DFT results

Task: estimate the PBEsol result for a (11-20) slab of SnCdSb2 in P3m1, No. 156 (film 6.9 angstroms in thickness).
Answer: electron work function 4.88 eV

Q: What does PBE give for Al7Cu2Ru5 in P4/mmm, No. 123?
A: The density of states within about 0.4 eV of the Fermi energy is 0.477 states/eV per atom.

Q: What does r2SCAN give for a (010) slab of FeB-type TiSi (film 3.6 angstroms in thickness) (remark: doubtful)?
A: The electron work function is 4.36 eV.

Task: estimate the PBE result for a (110) slab of AuNiMn2 in P4/mmm, No. 123 (film 6.3 angstroms in thickness).
Answer: electron work function 4.45 eV

As measured, Sb2SeTe2 (alloy, R-3m) has a band gap of 0.24 eV (300 K, infrared transmission).
Q: What does HSE06 give for Sb2SeTe2 in Cm, No. 8?
A: The calculated Eg (direct) is 0.378 eV.

Task: estimate the MACE-MPA-0 (machine-learned potential) result for Mn6NdSi5Ge in P6mm, No. 183.
Answer: transverse elastic wave velocity in the polycrystal 3.428 km s⁻¹ and elastic Debye temperature θD 471.3 K

Q: What does PBEsol+D3(BJ) give for a (10-10) slab of wurtzite ZnO in P63mc, No. 186 (film 11.2 angstroms in thickness)?
A: The E_surf is 1.58 J m-2.

As measured, Na3Sb (P63/mmc) has a formation enthalpy of -219.5 kJ/mol (298 K).
Task: estimate the PBEsol result for hexagonal Na3Sb in P63/mmc, No. 194.
Answer: ΔEf -0.43 eV per atom

Task: estimate the LDA result for Ge7C in P-43m, No. 215.
Answer: Vickers hardness (empirical model) 9.199 GPa, polycrystalline P-wave velocity 5.449 km s⁻¹, transverse elastic wave velocity in the polycrystal 3.261 km s⁻¹ and elastic Debye temperature θD 403.6 K

Q: What does r2SCAN give for a (11-20) slab of Si2CGe in P3m1, No. 156 (film 6.9 angstroms in thickness)?
A: The ionisation energy is 4.81 eV.

Task: estimate the RPBE+D3 result for the (010) surface of In2AlPAs2 in Cm (4.2 Å film).
Answer: ionisation energy 5.30 eV

Q: What does PBEsol give for a (001) film of LiTiO2 (about 8 Å thick, with In for the outermost Ti)?
A: The calculated band gap Eg is 0.00 eV.

Q: What does PBE give for FeMgF4 in Cmmm, No. 65?
A: The calculated widest gap in the density of states around EF is 1.526 eV and the calculated highest occupied to lowest unoccupied eigenvalue gap is 0.000 eV.

Q: What does r2SCAN+D4 give for the point defect Sb_Si in cubic perovskite SrSiO3 (1 of 8 replaced) (remark: doubtful: it includes the strain energy of another functional's geometry)?
A: The substitution energy E_sub is 5.72 eV.

In the lab, bulk Si3N4 (amorphous) shows a band gap of 5.0 eV (approximate value).
Q: What does HSE06@PBE give for the (0001) surface of β-Si3N4 in P63/m (4.4 Å film)?
A: The calculated band gap Eg is 2.67 eV.

As measured, ZnTe (F-43m) has a surface energy of 0.56 J/m² ((110) face, fracture energy, fracture experiments).
Task: estimate the PBEsol result for a (10-10) slab of ZnTe in P63mc, No. 186 (film 12.4 angstroms in thickness).
Answer: E_surf 0.56 J m-2

Q: What does PBEsol give for a (001) slab of VHfO4 in P21/c, No. 14 (film 10.2 angstroms in thickness)?
A: The electron work function is 4.23 eV.

Task: estimate the MACE-MPA-0+D3(BJ) (machine-learned potential) result for Ge substituting for Mn in a sheet of MnBi2Te4 (1 in 4).
Answer: substitution energy E_sub 0.04 eV

When bulk BiSbSe2Te (alloy, R-3m) is measured, the band gap is 0.16 eV (300 K, onset of infrared transmittance).
Task: estimate the HSE06 result for a nanosheet of BiSbSe2Te in R3m, No. 160 (2-layer).
Answer: calculated band gap Eg 0.94 eV

Q: What does PBEsol give for AsSbSeTe2 in Imm2, No. 44?
A: The density of states within about 0.4 eV of the Fermi energy is 0.567 states/eV per atom.

Q: What does PBE give for the (0001) surface of Cu4Al in R-3m (10.4 Å film)?
A: The E_surf is 1.31 J m-2.

Task: estimate the PW91 result for a nanosheet of CrBr3.
Answer: ionisation energy 6.39 eV

Q: What does r2SCAN give for a (10-10) slab of AlCo in R-3m, No. 166 (film 5.4 angstroms in thickness) (remark: doubtful)?
A: The electron work function is 4.30 eV.

Task: estimate the r2SCAN result for Co2LiNaCs4F12 in R3m, No. 160.
Answer: largest local spin magnetic moment μ_spin 3.111 Bohr magnetons